DFT results

MS1 run on ZnIrMg2O6 (space group R3, No. 146) finished: DOS within ~0.2 eV of E_F = 0.714 states/eV per atom
r2SCAN run on ordered In0.5Ga0.5Bi (space group I-42d, No. 122), +3.6% equibiaxial strain in (001), other strain components zero (remark: doubtful) finished: strain energy E_s = 22.28 meV per atom
PBEsol run on ordered Hg0.25Zn0.75S0.25Se0.75 (space group Cm, No. 8), ε_biax = -1.2% in the (001) plane finished: directionally averaged hole effective mass (harmonic mean) = 0.162 m_0, strain energy E_s = 1.991 meV per atom, average in-plane stress (σ_xx + σ_yy)/2 (tensile > 0) = -1.066 GPa
SevenNet-0 (machine-learned potential) run on Al3Ga3N5As (space group Pmm2, No. 25) (remark: doubtful: it relaxed to a cell whose proportions differ from the given one's by over 8%) finished: G_H = 59.59 GPa, Hill-averaged Young's modulus = 158.4 GPa, Poisson's ratio from the Hill-averaged bulk and shear moduli = 0.329, empirically estimated Vickers hardness = 8.999 GPa, longitudinal wave speed c_L in a polycrystal = 7.061 km s⁻¹, v_t (polycrystal) = 3.567 km s⁻¹
rVV10 run on Ti2S3Te (space group P3m1) finished: lowest ω_opt(Γ) (< 0 if imaginary) = 30.51 cm-1
r2SCAN run on Hg3Be2SSe4 (space group R3m, No. 160) (remark: doubtful: the gap is so narrow that the bands may be inverted) finished: electron effective mass = 0.04 m_0
r2SCAN+rVV10 run on PtSeO4 (space group Cmcm, No. 63), under 5 GPa pressure finished: directionally averaged hole effective mass (harmonic mean) = 2.021 m_0
MACE-MPA-0+D3(BJ) (machine-learned potential) run on La2AsN (space group Fd-3m) finished: heat of formation = -1.4 eV per atom
rMS-RPBEl run on AlPd2Pt (space group P4/mmm, No. 123) finished: V/N = 14 Å^3/atom
LDA run on Pb2TiLiO6 (space group R3, No. 146) (remark: doubtful: it includes the strain energy of another functional's geometry) finished: heat of formation = -2.0 eV per atom
LAK run on GaIn2Sc9N3 (space group P-3m1, No. 164) (remark: doubtful: it includes the strain energy of another functional's geometry) finished: heat of formation = -1.2 eV per atom
PBEsol run on Sr2Se3 (space group P-1, No. 2) finished: lowest ω_opt(Γ) (< 0 if imaginary) = 66.71 cm-1
vdW-DF2 run on Ge2Hg2STe3 (space group P4/mmm) finished: V/N = 32 Å^3/atom
r2SCAN run on ordered YNi4Si0.5Ge0.5 (space group Immm, No. 71) finished: largest Ni–ligand distance in the first coordination shell = 2.901 angstrom
MACE-MPA-0 (machine-learned potential) run on Pb7SnS6Se2 (space group P2/m), -1.5% biaxial strain in the (100) plane finished: strain energy E_s = 3.333 meV per atom, average in-plane stress (σ_xx + σ_yy)/2 (tensile > 0) = -1.295 GPa
r2SCAN run on AuRh8 (space group I4/mmm, No. 139), ε_biax = -2% in the (001) plane finished: lattice constant a = 7.996 angstrom, cell length c = 3.910 angstrom, theoretical density = 13.55 g/cc, mean nearest-neighbour (NN) spacing = 2.620 angstrom, distance from gold to the closest atom in its first coordination shell = 2.702 angstrom, largest Au–ligand distance in the first coordination shell = 2.755 angstrom
OFR2 run on Ni2O3 (space group Ia-3) finished: V/N = 9 Å^3/atom
SevenNet-l3i5 (machine-learned potential) run on Co10TiNb (space group R-3, No. 148) finished: lowest ω_opt(Γ) (< 0 if imaginary) = 62.98 cm-1
PBEsol run on Mg2Si (space group Pnma, No. 62) finished: V/N = 19 Å^3/atom; vs experiment: Mg2Si (Fm-3m): volume = 21.34 Å³/atom (diffraction)
r2SCAN run on VTa8 (space group I4/mmm, No. 139) finished: DOS within ~0.2 eV of E_F = 1.370 states/eV per atom
PET-MAD-S 1.6 (machine-learned potential) run on HfNb3N4 (space group C2/m) (remark: without LO-TO splitting) finished: highest Γ-point phonon frequency = 531 cm-1
r2SCAN run on Ni2YLaGe4 (space group Amm2, No. 38), ε_biax = -0.75% in the (001) plane finished: lattice constant a = 4.143 angstrom, unit cell dimension b = 4.186 angstrom, cell length c = 16.87 angstrom, theoretical density = 7.215 g/cc, mean nearest-neighbour (NN) spacing = 2.543 angstrom, distance from lanthanum to the closest atom in its first coordination shell = 3.155 angstrom
HSE06 run on GaNi2Co (space group P4/mmm, No. 123), ε_biax = -1% in the (001) plane finished: lowest ω_opt(Γ) (< 0 if imaginary) = 177.4 cm-1
MEAM (force field) run on Co2Ni3 (space group C2/c, No. 15) (remark: without LO-TO splitting) finished: highest Γ-point phonon frequency = 309 cm-1